Computed values

According to N12, the (101) surface of Mg5Pt3 (I4/mcm) (11.7 Å film) has a workfunction of 3.41 eV.

According to PET-OMat-S (machine-learned potential), a neutral Au vacancy (4-fold site) in Sr2Au3Zn4Sn (P-4m2) (30 atoms per supercell, pure elements as reference) has an energy of formation of 1.23 eV.

According to DFT-r2SCAN, Pb2MgCdSn2Se6 (C2) has an effective mass of electrons of 0.27 m₀.

According to DFT-r2SCAN, corundum-type vanadium sesquioxide (11-20) (R-3c) (7.2-Å-thick slab) (remark: doubtful) has a total magnetic moment per atom of 0.19 μB per atom.

According to r2SCAN-L, Sc incorporated on the Cu sublattice (site 1 of 2) in kesterite-type CZTS (1-in-8 replacement) has a theoretical HOMO-LUMO gap of 0.000 eV.

According to DFT-HSE06, Nb incorporated on the Zr sublattice (site 1 of 2) in Zr2TiSiO8 (Cmm2) (1-in-8 replacement) has a theoretical largest energy gap near the Fermi level of 2.046 eV, a theoretical HOMO-LUMO gap of 2.046 eV, a total spin magnetic moment of the cell of 1 Bohr magnetons and a highest spin moment of any atom of 0.562 Bohr magnetons.

According to DFT-HSE06, ZrSnO4 (001) (C2/c) (7.6-Å-thick slab) has a theoretical minimum direct band gap of 4.167 eV.

According to DFT-r2SCAN, La3PdGe3 (010) (Imm2) (10.8-Å-thick slab) has a workfunction of 3.52 eV.

According to DFT (LDA), a neutral Mg vacancy in MgSc4Cu5 (P4/mmm) (cell size N_atoms = 40) has a near-Fermi-level density of states (DOS, window half-width ≈ 0.4 eV) of 0.825 states/eV per atom.

According to DFT-r2SCAN, a neutral Ni-on-Mg antisite (6-fold site) in Mg3Ni4P4 (C2/m) (cell size N_atoms = 33) has a near-Fermi-level density of states (DOS, window half-width ≈ 0.4 eV) of 0.411 states/eV per atom.

At the DFT-r2SCAN level, MgLa2Y (100) (I-4m2) (9.9-Å-thick slab) shows a near-Fermi-level density of states (DOS, window half-width ≈ 0.2 eV) of 1.469 states/eV per atom.

According to DFT-r2SCAN, MgAl2O4 spinel (Fd-3m) has a volume of 9.4 A^3/atom. Measurements on it find a volume of 9.45 Å³/atom (diffraction).

At the DFT-HSE06 level, a neutral In vacancy (site 2 of 4) in In4N3P (P3m1) (32-atom cell, from the pure elements) (remark: doubtful: it includes the strain energy of another functional's geometry) shows an energy of formation of 5.86 eV.

At the DFT-r2SCAN level, InAl3AsSb3 (010) (Cm) (4.3-Å-thick slab) shows a conduction band minimum below the vacuum level of 3.62 eV.

At the DSH level, H incorporated on the O sublattice (site 3 of 6) in Ca7CuPt2O12 (C2) (1-in-24 replacement) shows a theoretical HOMO-LUMO gap of 4.051 eV, a total spin magnetic moment of the cell of 1 Bohr magnetons and a highest spin moment of any atom of 0.856 Bohr magnetons.

According to DFT-HSE06, In2SbSe (110) (P4/mmm) (5.9-Å-thick slab) has a near-Fermi-level density of states (DOS, window half-width ≈ 0.2 eV) of 0.258 states/eV per atom.

At the DFT-PBEsol level, the (111) surface of Mn (Pm-3n) (5.4 Å film) (remark: doubtful) shows a total magnetic moment per atom of 0.95 μB per atom.

At the DFT-PBEsol level, PbAl2ZrO6 (P-3m1) shows a theoretical minimum direct band gap of 1.224 eV.

According to HISS, Fe4ZnGa (110) (C2/m) (10.5-Å-thick slab) (remark: doubtful: it includes the strain energy of another functional's geometry) has a specific surface energy of 1.52 J/m2.

At the DFT-r2SCAN level, La3Ni3Ge2 (Cmcm) shows a near-Fermi-level density of states (DOS, window half-width ≈ 0.4 eV) of 0.754 states/eV per atom.

According to PET-OMat-S+D3(BJ) (machine-learned potential), Sn incorporated on the As sublattice (next to 4 Al) in InAl3As2Sb2 (P3m1) (1-in-8 replacement) has an energy of substitution of 1.40 eV.

According to AM05, SrCaCu4O4 (I-4m2) (remark: doubtful: it includes the strain energy of another functional's geometry) has an enthalpy of formation of -1.37 eV atom⁻¹.

According to DFT-r2SCAN, HfTa3Sb4 (R3) has a polycrystalline shear wave velocity of 2.312 km s⁻¹ and a Debye characteristic temperature from elastic data of 281.8 K.

At the r2SCAN+D3(BJ) level, Zr3TaTe8 (R-3m) shows a near-Fermi-level density of states (DOS, window half-width ≈ 0.4 eV) of 0.400 states/eV per atom.

At the r2SCAN+SOC level, HfPd4Zn5 (110) (P4/mmm) (8.7-Å-thick slab) shows a theoretical E_gap of 0.00 eV.

According to DFT-HSE06, the (110) surface of NbPt3Al2 (P4/mmm) (8.0 Å film) has a workfunction of 4.67 eV.

At the DFT-HSE06 level, neptunium (001) (Pnma) (3.5-Å-thick slab) shows a near-Fermi-level density of states (DOS, window half-width ≈ 0.2 eV) of 1.123 states/eV per atom.

According to DFT-r2SCAN, FeCo2 (001) (C2/m) (7.9-Å-thick slab) (remark: doubtful: it includes the strain energy of another functional's geometry) has a specific surface energy of 2.90 J/m2.

At the DFT-PBEsol level, a (001) film of MgZnO2 (about 12 Å thick ({110} on the underlying cubic axes), with Cu for the outermost Zn) shows a total magnetic moment per atom of 0.08 μB per atom.

At the DFT-PBEsol level, In6GaP3Sb4 (Cm) shows an enthalpy of formation of -0.09 eV atom⁻¹.

At the DFT-HSE06 level, In5P2As2Sb (010) (Cm) (4.3-Å-thick slab) shows an average nearest-neighbour interatomic distance of 2.548 Å, a film thickness (nucleus to nucleus) of 3.340 Å and a shortest interatomic distance of 2.488 Å.

According to PET-OMat-S (machine-learned potential), a neutral In vacancy in Mg3Pd4In2 (P-3m1) (36 atoms per supercell, pure elements as reference) has an energy of formation of 1.88 eV.